Calculated properties

Compound	Symmetry	Case	Method	Remark	Theoretical electronic band gap [eV]	experiment
ScInGaBN4	P2/m	-	DFT-PBEsol	-	1.3	-
ordered PbHf0.5Ti0.5O3	R3m, no. 160	-	HSEsol	-	4.0	-
GaAl2As3	P3m1, no. 156	constrained to the GaAl2P3 lattice	GW (G0W0@PBE)	-	1.8	-
InScO3	R3c, no. 161	-	DFT-HSE06	-	4.2	-
ordered In0.5Ga0.5Se0.5Te0.5	-	nanosheet, biaxial in-plane strain ε = -1.2%	PBE0@PBE	-	1.7	-
AgSb3	Pm-3m, no. 221	constrained to the AgBi3 lattice	DFT (LDA)	-	0.0	-
zinc-blende boron monophosphide	F-43m, no. 216	(001) plane strained biaxially by +2.25%	GW (G0W0@PBEsol)	-	1.5	unstrained BP (adamantine, F-43m): band gap 2.0 eV (300 K)
Sn3S2Se4	C2/m, no. 12	(100) biaxial strain, ε_∥ = +1.5%, ε_⊥ = 0	PBE0@PBE	-	1.9	-
LiBaGaF6	P-31c, no. 163	-0.5% axial strain in the [0001] direction	HSE06@PBE	-	8.4	-
rock-salt silver monochloride	-	constrained to the NaCl lattice	HSE06@PBE	-	2.4	unstrained AgCl (Fm-3m): band gap 3.25 eV (indirect)
aluminium nitride	Fm-3m, no. 225	-	GW (G0W0@LDA)	-	5.8	AlN (phase not stated): band gap 6.2 eV (298 K, second group's measurement, ±0.1 eV, optical absorption)
ordered Mg0.75Cd0.125Zn0.125O	P4/mmm, no. 123	(001) plane strained biaxially by +1.5%	HSE06@PBE	-	2.9	-
LiSe2O2Cl	Imm2, no. 44	constrained to the LiS2O2Cl lattice	PBE+D3(BJ)	doubtful	0.6	-
InSbTe3	Cm, no. 8	pressurized to 2 GPa	DFT-PBE	-	0.0	-
Sc4Y2O9	R3, no. 146	-	DFT-PBEsol	-	3.7	-
Hg3SeTe2	Imm2, no. 44	constrained to the Cd3SeTe2 lattice	rev-vdW-DF2	-	0.0	-
KLaHf2O6	I-42m, no. 121	+3% axial strain in the [001] direction	r2SCAN+D3(BJ)	-	4.6	-
boron nitride	P-6m2, no. 187	(0001) biaxial strain, ε_∥ = +3%, ε_⊥ = 0	HSE06@PBE	-	5.5	unstrained BN (P-6m2): optical gap 6.04 eV (deep-UV cryogenic micro-photoluminescence of the exciton)
LiAgAuSn	F-43m, no. 216	-	DFT-r2SCAN	-	0.0	-
rock-salt scandium(III) nitride	Fm-3m, no. 225	+1.5% axial strain in the [001] direction	PW91	-	0.0	unstrained ScN (Fm-3m): band gap 0.9 eV
In3P2As	Cc, no. 9	+0.5% axial strain in the [001] direction	PBEsol+D3(BJ)	-	0.2	-
cubic NaTaO3	Pm-3m	-1.5% uniaxial strain along [001]	DFT-HSE06	-	3.6	unstrained NaTaO3 (perovskite, Pnma): band gap 4.0 eV (powder, solid-state synthesis at 850 °C)
ordered Hf0.75Zr0.25O2	P-1, no. 2	P-1 site ordering, fraction of unlike pairs = 46%	HSE06@PBE	-	5.8	-
CdSnO2	P4mm, no. 99	-	HSE06@PBE	-	1.0	-